First-principles data

half-Heusler YNiBi, ε_biax = +1.5% in the (001) plane by PBEsol → energy relative to the unstrained cell 5.885 meV/atom, mean in-plane stress, positive in tension 2.893 GPa
Sn₃Bi₂ (Pn3̄m), at 2 GPa by PBEsol (remark: doubtful: the k-mesh, or the interpolation on it, may be too coarse) → density of states within about 0.2 eV of the Fermi level 0.302 states/eV per atom
AgMn₄O₈ (R3̄m), +1.6% [112̄0] uniaxial strain by PBEsol → volume 12.2 Å³/atom
KAu3S2 (C2/m), +1.5% uniaxial strain along [001] by r2SCAN (remark: doubtful) → hole mass (harmonic mean over directions) 0.356 m_e
indium monotelluride (InTe) (R3m) by r2SCAN+D3(BJ) (remark: doubtful: it includes the strain energy of another functional's geometry) → formation energy -0.45 eV/atom [experiment: InTe (I4/mcm): formation enthalpy = -17.2 kcal/mol, or -0.373 eV/atom (298 K)]
SnSi₄Ge₅ (Imm2) by SevenNet-0 (machine-learned potential) → bulk modulus 63 GPa
MgZnO₂ (Pm), ε_biax = -2% in the (010) plane by PBE → hole mass (harmonic mean over directions) 0.965 m_e, energy relative to the unstrained cell 5.402 meV/atom, mean in-plane stress, positive in tension -3.215 GPa
Ge2SeTe (Pmn21), +3.38% shear strain between [001] and [010] by HSE06@PBE → computed band gap 0.75 eV
La₃MnPbO₈ (Cmcm) by r2SCAN → largest spin moment on one atom 1.730 μB
Ge₂As₂O₅ (P3̄m1), in the Ge₂Sb₂O₅ lattice by r2SCAN → computed band gap 0.00 eV
MgCu₂SnTe₄ (I4̄), -1.5% strain along [001], no Poisson relaxation by MACE-MPA-0+D3(BJ) (machine-learned potential) → energy relative to the unstrained cell 1.232 meV/atom, uniaxial stress, positive in tension -0.910 GPa
Mn₂AuZn (P4/mmm), +2% [110] uniaxial strain by SevenNet-l3i5 (machine-learned potential) (remark: doubtful: it relaxed to a cell whose proportions differ from the given one's by over 8%) → volume 15.9 Å³/atom
Hf₂CN (Pm), applied [001]–[100] shear of +1.2% by r2SCAN → density of states within about 0.4 eV of the Fermi level 0.208 states/eV per atom, energy relative to the unstrained cell 1.078 meV/atom, shear stress 2.433 GPa
CuAl2 (I4/mmm) by MACE-MPA-0 (machine-learned potential) → volume 14.6 Å³/atom [experiment: CuAl2 (I4/mcm): volume = 14.96 Å³/atom (diffraction)]
orthorhombic tridymite (SiO2) (C2221), +1% uniaxial strain along [001] by MACE-MPA-0 (machine-learned potential) → energy relative to the unstrained cell 0.359 meV/atom, uniaxial stress, positive in tension 0.688 GPa
ScCu2InO4 (C2/m), -1.5% uniaxial strain along [001] by PBEsol → volume 13.1 Å³/atom